First-principles data

hexagonal ordered Sn0.5Ge0.5 (P-6m2) by PET-OMat-S (machine-learned potential) -> mean atomic volume 30.0 Å³/atom
WTi4C5 (R-3m), +2.4% uniaxial strain along [0001] by DFT (PBE) -> mean atomic volume 10.4 Å³/atom
Ge (Ia-3) by Tersoff (force field) -> mean atomic volume 21.0 Å³/atom; vs measured: Ge (Fd-3m): volume 22.63 Å³/atom (diffraction)
L12 Fe3Ge by DFT-LDA -> mean atomic volume 11.1 Å³/atom; vs measured: Fe3Ge (P63/mmc): volume 12.21 Å³/atom (diffraction)
Sn2GeTe3 (P-3m1), +0.8% uniaxial strain along [1-100] by PET-OMat-S (machine-learned potential) -> mean atomic volume 30.9 Å³/atom
monoclinic Na3Co3TeO8 (C2/m) by PBE+U -> mean atomic volume 12.2 Å³/atom
tetragonal calcium aluminum zirconium oxide (CaAl2ZrO6) (P4/mmm) by rigid-ion Morse (force field) -> mean atomic volume 9.8 Å³/atom
tetragonal erbium sulfide (ErS2) (P4/nmm) by DFT (PBEsol) -> mean atomic volume 18.6 Å³/atom